Simulation summary

rVV10 gives Ge2Ga2Te5 (#164) a formation energy per atom of -0.1 eV atom⁻¹.
DFT-PBEsol gives ordered Sr0.5Ba0.5F2 (#123) an average volume per atom of 18 Å3/atom.
DFT-r2SCAN gives ZnAl2CSi (P3m1) (at 3 GPa) a D(E) averaged from about 0.2 eV below to about 0.2 eV above EF of 0.157 states/eV per atom.
DFT (LDA) predicts that InSe (#58) (P21/c starting geometry) has an average volume per atom of 25 Å3/atom.
DFT-PBEsol gives TiTaGe2 (Pmm2) (+1% biaxial strain in the (100) plane) a cell length a of 2.925 angstrom, a unit-cell parameter b of 4.257 angstrom, a unit-cell parameter c of 5.211 angstrom, a density ρ of 9.574 g cm⁻³, a nearest-neighbor distance averaged over all atoms of 2.725 angstrom and a shortest Ge nearest-neighbour distance of 2.719 angstrom.
DFT-PBEsol gives Si2CGe (#8) a formation energy per atom of 0.2 eV atom⁻¹.
DFT-PBE gives NaO (Immm) (-3.6% biaxial strain in the (010) plane, other dimensions held) (remark: without LO-TO splitting) a highest phonon wavenumber at q = 0 (without LO–TO splitting) of 848 1/cm. Experimentally, unstrained NaO (P-62m) has a highest zone-centre phonon of 793 cm⁻¹ (powder, Raman spectroscopy).
DFT-r2SCAN predicts that InH2F (P4/mmm) has a density ρ of 3.736 g cm⁻³, a nearest-neighbor distance averaged over all atoms of 1.943 angstrom, a cell length a of 3.752 angstrom, a unit-cell parameter c of 4.288 angstrom and an avg. NN distance at the In site (4 neighbors) of 1.876 angstrom.
DFT-PBEsol predicts that ordered Cd0.5Zn0.5S (#156) has a directional harmonic mean hole mass ⟨1/mh*⟩⁻¹ of 0.384 m_e.
DFT-r2SCAN gives ordered Ge0.25Si0.75 (#10) (biaxially strained by +0.8% in the (001) plane) an average volume per atom of 21 Å3/atom.
DFT-PBEsol gives Cu2AgCo2 (#12) (-1% strain applied along the [001] axis) an average volume per atom of 12 Å3/atom.
DFT-PBE gives Zr4CN3 (#166) (biaxially strained by -0.75% in the (10-10) plane) a D(E) averaged from about 0.2 eV below to about 0.2 eV above EF of 0.292 states/eV per atom.
DFT-r2SCAN predicts that Bi2AuAgK4 (#12) (biaxially strained by +1% in the (100) plane) has a cell length a of 8.151 angstrom, a unit-cell parameter b of 10.77 angstrom, a unit-cell parameter c of 6.534 angstrom, a density ρ of 5.091 g cm⁻³, a nearest-neighbor distance averaged over all atoms of 3.207 angstrom and a shortest Au nearest-neighbour distance of 2.761 angstrom.
DFT-PBEsol gives ordered Na0.5Li0.5LaSn2O6 (#6) an average electron effective mass of 0.44 m_e.
TPSS gives RuZrSr2O6 (#87) (remark: doubtful: it includes the strain energy of another functional's geometry) a formation energy per atom of -2.6 eV atom⁻¹.
PBE+SOC gives ZnO (remark: without LO-TO splitting) a highest phonon wavenumber at q = 0 (without LO–TO splitting) of 524 1/cm. Experimentally, it has a highest zone-centre phonon of 551.7 cm⁻¹ (single crystal, 10 K, inelastic neutron scattering).
PBE+D3(BJ) gives ZnB2I8 (#164) (remark: doubtful) a directional harmonic mean hole mass ⟨1/mh*⟩⁻¹ of 1.222 m_e.
DFT-PBE predicts that ordered Ge0.75Si0.25 (#115) (-1.5% strain applied along the [100] axis) (remark: without LO-TO splitting) has a highest phonon wavenumber at q = 0 (without LO–TO splitting) of 389 1/cm.
DFT-PBE gives Sn3PbSe8 (#65) an average volume per atom of 30 Å3/atom.
PET-OMAD-S (machine-learned potential) predicts that Cs2KGaF6 (Fm-3m) has a K0 of 37 GPa.
DFT-PBEsol predicts that NbOS (#65) (under 8 GPa pressure) has a D(E) averaged from about 0.2 eV below to about 0.2 eV above EF of 0.506 states/eV per atom.
PET-OMat-S (machine-learned potential) gives V3As2Se3 (#189) (remark: not the ground state) a K0 of 68 GPa.
EAM (force field) predicts that Ni6PtPd (#123) has a minimum optical phonon frequency ω_min at the Γ point (imaginary modes negative) of 105.5 1/cm.
DFT-PBE gives SnTiO (#156) (remark: without LO-TO splitting) a highest phonon wavenumber at q = 0 (without LO–TO splitting) of 481 1/cm.
DFT-PBEsol predicts that cubic double perovskite InAgCs2Br6 has a polycrystalline longitudinal sound velocity of 2.962 km/s, a speed of sound (shear waves, polycrystal) of 1.488 km/s and a ΘD (elastic) of 155.7 K.
PBE+D3 predicts that ZnGeN2 (#160) has a minimum optical phonon frequency ω_min at the Γ point (imaginary modes negative) of 120.6 1/cm.
DFT-PBE predicts that Ti2HfPb3O9 (#65) has a calculated minimum direct energy gap of 2.128 eV.
DFT (LDA) predicts that H4FeMnO4 (#10) (remark: not the ground state) has an average volume per atom of 8 Å3/atom.
LDA (VWN) gives Pb4SSe2Te (C2/m) (+2% uniaxial strain along [010]) a calculated minimum direct energy gap of 0.294 eV.
MACE-MPA-0+D3(BJ) (machine-learned potential) gives MgZn2S3 (P3m1) an average volume per atom of 20 Å3/atom.
PET-OMAD-S (machine-learned potential) predicts that NbScSi (#69) (strained +0.75% in shear between [001] and [010]) has a total energy per atom referenced to zero strain of 0.197 meV per atom and a stress in shear of 0.472 GPa.
DFT-PBE gives briartite (FeCu2GeS4) ([001] axis strained by +1.6%, remaining dimensions unchanged) (remark: not the ground state) a nearest-neighbor distance averaged over all atoms of 2.313 angstrom, a shortest Fe nearest-neighbour distance of 2.311 angstrom and a maximum first-shell bond length around iron of 2.311 angstrom.